Compound & Space group & System & Theory & Remark & Result & measured \\
\hline
ordered PtS$_{0.5}$Te$_{1.5}$ & - & neutral sulfur monovacancy (VS) in a sheet, 36 atoms per supercell, pure elements as reference & HSE06 & - & formation energy 1.62 eV & - \\
tetragonal YSc$_4$Pd$_5$ intermetallic & P4/mmm, tetragonal & - & r²SCAN+SOC & - & density of states within about 0.4 eV of the Fermi level 0.613 states/eV per atom & - \\
monoclinic AlO$_8$P$_2$Sr & C2/m, monoclinic & - & r2SCAN & - & volume 12.3 Å³ per atom & - \\
rhombohedral lithium tin sulfide (LiSnS$_2$) & R$\bar{3}$m, rhombohedral & neutral lithium self-interstitial ($\mathrm{Li_{i}}$), 28-atom supercell & PBEsol & - & density of states within about 0.4 eV of the Fermi level 0.289 states/eV per atom & - \\
tetragonal Mg$_2$Sc$_3$Hf intermetallic & P4/mmm, tetragonal & - & PBEsol & - & elastic constant C33 75.67 GPa; elastic constant C44 56.65 GPa; longitudinal speed of sound in a polycrystal 4.877 km/s; transverse speed of sound in a polycrystal 2.830 km/s; elastic Debye temperature 330.3 K & - \\
orthorhombic tantalum tungsten carbide (Ta$_3$W$_2$C$_5$) & Immm, orthorhombic & - & PBEsol & - & density of states within about 0.2 eV of the Fermi level 0.364 states/eV per atom & - \\
orthorhombic scandium oxybromide & Pmmn, orthorhombic & - & LDA & - & theoretical smallest direct gap 3.176 eV & - \\
stannite-type CZTSe & - & substitutional magnesium on the copper site (MgCu), 1 of 8 replaced & WC & - & theoretical widest gap near the Fermi level 0.428 eV; theoretical gap between filled and empty levels 0.000 eV & undoped Cu2ZnSnSe4 (I-4): band gap = 1.0 eV \\
tetragonal uranium copper silicide (UCu$_2$Si$_2$) & I4/mmm, tetragonal & (100) surface, 3.9 Å thick & r2SCAN & doubtful: the cell isn't fully relaxed & work function 3.95 eV & - \\
tetragonal sodium magnesium indium selenide (NaMg$_2$InSe$_4$) & I$\bar{4}$2m, tetragonal & (100) surface, 12.5 Å thick & HISS & - & theoretical smallest direct gap 2.520 eV & - \\
orthorhombic HfO$_8$Si$_3$ & Immm, orthorhombic & - & r²SCAN+rVV10 & doubtful: it includes the strain energy of another functional's geometry & energy of mixing from HfO2 and SiO2 in the P42/mnm structure 171.4 meV/atom & - \\
monoclinic Mg$_2$NS$_5$Zn$_4$ & Cm, monoclinic & dopant pair: middle & PBEsol & - & interaction energy of the pair (negative for attraction) -0.190 eV & - \\
rhombohedral cadmium mercury oxide (Cd$_2$HgO$_3$) & R$\bar{3}$m, rhombohedral & (10$\bar{1}$0) surface, 5.9 Å thick & HLE17 & - & electron affinity 5.86 eV & - \\
monoclinic copper hafnium selenide (Cu$_2$HfSe$_3$) & P2$_1$/m, monoclinic & neutral selenium monovacancy (VSe) (next to 3 Cu and 1 Hf), 24 atoms per supercell, pure elements as reference & r²SCAN+D3(BJ)-ATM & - & formation energy 3.34 eV & - \\
tetragonal Sr$_2$Zn$_7$Al intermetallic & P$\bar{4}$m2, tetragonal & neutral aluminum self-interstitial ($\mathrm{Al_{i}}$), 30-atom supercell & PBEsol & doubtful: it relaxed to a cell whose proportions differ from the given one's by over 8% & density of states within about 0.4 eV of the Fermi level 0.438 states/eV per atom & - \\
Y3Cu4Si4 & Immm & - & r2SCAN & - & lattice constant a 4.131 Å; lattice constant b 6.525 Å; lattice constant c 13.67 Å; density 5.709 g/cm³; mean distance to the nearest neighbour 2.580 Å; mean distance from Si to its 3 nearest neighbours 2.463 Å & - \\
hexagonal BaIr intermetallic & P6$_3$/mmc, hexagonal & - & HSEsol & doubtful & density of states within about 0.4 eV of the Fermi level 0.403 states/eV per atom & - \\
orthorhombic Hf$_2$Zr$_2$Al$_3$ intermetallic & Cmmm, orthorhombic & neutral hafnium on the aluminum site (HfAl) (site 1 of 2), 28 atoms per supercell, pure elements as reference & LDA & doubtful: it includes the strain energy of another functional's geometry & formation energy 1.80 eV & - \\
orthorhombic Mg$_2$LaY$_2$ intermetallic & Cmcm, orthorhombic & - & vdW-DF-C09 & doubtful: it includes the strain energy of another functional's geometry & formation energy -0.04 eV per atom & - \\
monoclinic Co$_2$Ni$_2$Ru$_3$ intermetallic & Cm, monoclinic & - & r2SCAN & - & net magnetic moment 0.92 μB per atom & - \\
cubic ordered Ta$_{0.5}$Nb$_{0.5}$W$_{0.5}$Mo$_{0.5}$ & F$\bar{4}$3m, cubic & neutral molybdenum monovacancy (VMo), 32-atom supercell & PBEsol & - & density of states within about 0.4 eV of the Fermi level 0.748 states/eV per atom & - \\
(100)-oriented monoclinic ordered Cd$_{0.4}$Zn$_{0.6}$S$_{0.2}$Se$_{0.8}$ surface & C2, monoclinic & 4.6 Å thick & r2SCAN & - & electron affinity 4.58 eV & - \\
monoclinic zirconium titanium nitride (ZrTiN) & C2/m, monoclinic & - & HSE06 & - & density of states within about 0.2 eV of the Fermi level 0.521 states/eV per atom & - \\
orthorhombic francium potassium chloride (Fr$_3$KCl$_4$) & Cmmm, orthorhombic & - & r2SCAN & - & mean electron effective mass 0.39 electron masses & - \\